Simulation summary

* In4PS8 (space group No. 216): G0W0 from r2SCAN narrowing of the bands at the Fermi level by G0W0 from r2SCAN -19 %, occupied bandwidth by G0W0 from r2SCAN 7.03 eV, quasiparticle weight Z at the Fermi level by G0W0 from r2SCAN 0.66
* thiospinel CuCo2S4: G0W0 from r2SCAN lifetime of electrons at 2 eV by G0W0 4.1 fs, inelastic mean free path of electrons at 2 eV by G0W0 1.1 nm, inelastic mean free path of electrons at 5 eV by G0W0 2.73 nm, lifetime of holes at 2 eV by G0W0 2.5 fs, inelastic mean free path of holes at 2 eV by G0W0 0.4 nm
* L12 MnPt3 (space group No. 221): DFT (r2SCAN) magnetic moment 1.1 μB/atom [measured: saturation moment per atom 1.01 μB]
* α-MnMoO4-type CrVO4 (space group No. 12): Meep, on r2SCAN+U with the gap of HSE06 wire-grid extinction ratio at 365 nm 0.4 dB, wire-grid transmittance at 365 nm 96 %